DFT results

formula	symmetry	case	measured	method	result
monoclinic ordered In0.625Ga0.375Te	C2, monoclinic	biaxially strained by +1.6% in the (100) plane	-	HSE06@PBE	calculated band gap 0.5 eV
epsilon-ZrH2	-	external pressure of 8 GPa	-	GGA-PBEsol	volume change -5.111 %
Ti	Fm-3m	-	Ti (α (hcp), P63/mmc): bulk modulus 108.4 GPa (293 K)	GGA-PBE	compression modulus 108 GPa
tetragonal AgCuAl2	P4mm, tetragonal	-	-	GGA-PBEsol	calculated band gap 0.0 eV
cubic HgS	F-43m, cubic	lattice parameters set to HgSe values	HgS (F-43m): optical gap 0.54 eV (film, absorption edge from transmission and reflection)	HSE	calculated band gap 0.0 eV
orthorhombic ordered Ga0.5Al0.25In0.25Sb	Pmm2, orthorhombic	+3% [010] uniaxial strain	-	PET-OMat-S (machine-learned potential)	E_strain 5.370 meV per atom; uniaxial stress (tension positive) 1.782 GPa
hexagonal graphite (C)	-	biaxially strained by +2% in the (0001) plane	-	LDA	E_strain 25.07 meV per atom; mean in-plane stress σ_∥ (positive = tensile) 23.79 GPa
tetragonal SrNbO3	P4/mbm, tetragonal	-0.8% [001] uniaxial strain	-	GGA-PBEsol	density of electronic states g(E) within roughly 0.2 eV on either side of the Fermi level 0.242 states/eV per atom
KYS2	R-3m	-	-	GGA-PBE	static ε_r 12
orthorhombic CaCO3	Pnma, orthorhombic	-	volume 11.36 Å³/atom (diffraction)	GGA-PBEsol	V/N 12 Å^3/atom
orthorhombic ordered W0.25Mo0.75Te2	Pmm2, orthorhombic	biaxially strained by -0.8% in the (010) plane	-	rev-vdW-DF2	E_strain 1.639 meV per atom; mean in-plane stress σ_∥ (positive = tensile) -1.244 GPa
cubic SrSnO3	Pm-3m	-	-	GGA-PBE	compression modulus 144 GPa
monoclinic ordered Sn0.5Ge1.5SiN4	Pm, monoclinic	-	-	mBJ	electron band mass 0.36 m₀
monoclinic Ru3IrO8	P2/m, monoclinic	strained +3% in shear between [100] and [001]	-	GGA-PBE	density of electronic states g(E) within roughly 0.4 eV on either side of the Fermi level 0.607 states/eV per atom; E_strain 6.422 meV per atom; τ 6.402 GPa
B2 ZrPd	Pm-3m	-	-	EAM (force field)	V/N 20 Å^3/atom
HgZnTe2	R3m	+1% biaxial strain in the (0001) plane	-	Stillinger-Weber (force field)	min. optical phonon freq. at Γ (imag. as negative) 44.64 cm^-1